Hf₃Mg₂ (R3̄m, #166)
functional: MACE-MPA-0 (machine-learned potential)
bulk modulus: 80 GPa

ZnBiS₂I (C2/m, #12)
functional: PBEsol
cell volume per atom: 24 Å³/atom

YInO3 (Pnma), +3% biaxial strain in the (001) plane, other dimensions held
functional: HSE06
remark: without LO-TO splitting
highest-frequency Γ mode without LO–TO splitting: 593 cm⁻¹
observed: unstrained YInO3 (P63cm): highest zone-centre phonon 611 cm⁻¹ (powder, 295 K, Raman)

Mg₆TiO₈ (Fm3̄m, #225), -0.75% uniaxial deformation along [001]
functional: LDA
lowest optical phonon frequency at Γ (imaginary shown as negative): 197.2 cm⁻¹